* Hg2AsCl (No. 160): MACE-MPA-0 (machine-learned potential) volume 31.6 Å³ per atom
* 8H-zinc(II) sulfide, uniaxial strain ε = +2% along [0001]: DFT (PBE) E_strained − E_unstrained 2.727 meV/atom, uniaxial tensile stress (negative in compression) 2.287 GPa
* Re3B (No. 63), uniaxial strain ε = +1% along [010]: DFT (PBE) volume 12.6 Å³ per atom [expt.: unstrained Re3B (Cmcm): volume = 12.21 Å³/atom (diffraction)]
* Hg5Te3S2 (No. 139): PET-OMAD-S (machine-learned potential) (remark: without LO-TO splitting) highest phonon wavenumber at q = 0 (without LO–TO splitting) 200 cm^-1
* Ca3SiGe5 (R3), -2.4% biaxial strain in the (0001) plane: DFT (LDA) DOS within ~0.2 eV of EF 0.101 states/eV per atom
* Al3InN4 (No. 221): DFT (PBE) calculated direct band gap 3.293 eV
* Mo4SSe5Te2 (No. 156), ordered P3m1 structure with 15% unlike-atom pairs: PBE+D3(BJ) ρ 7.218 g cm⁻³, average nearest-neighbor distance ⟨dNN⟩ 2.542 Å, a 3.314 Å, cell parameter along the c axis 25.79 Å
* In8P3As5 (No. 6), ordered Pm structure with 46% unlike-atom pairs: GFN1-xTB (tight binding) (remark: without LO-TO splitting) highest phonon wavenumber at q = 0 (without LO–TO splitting) 337 cm^-1
* TaVNb2S8, sheet, -1.2% biaxial strain in its plane: DFT (PBE) average nearest-neighbor distance ⟨dNN⟩ 2.426 Å, thickness between the outermost atoms 3.130 Å, shortest S–neighbor distance in the first coordination shell 2.396 Å, longest S–neighbour distance in the first coordination sphere 2.478 Å
* MnFe2Ni3 (P4/mmm): PET-OMat-S (machine-learned potential) (remark: without LO-TO splitting) highest phonon wavenumber at q = 0 (without LO–TO splitting) 277 cm^-1
* CdZn3S3Se (No. 156), keeping the MgZn3S3Se lattice: DFT (PBEsol) (remark: without LO-TO splitting) highest phonon wavenumber at q = 0 (without LO–TO splitting) 348 cm^-1
* MgHg3O4 (No. 6): DFT (r2SCAN) average of the 4 shortest interatomic distances from the O site 2.199 Å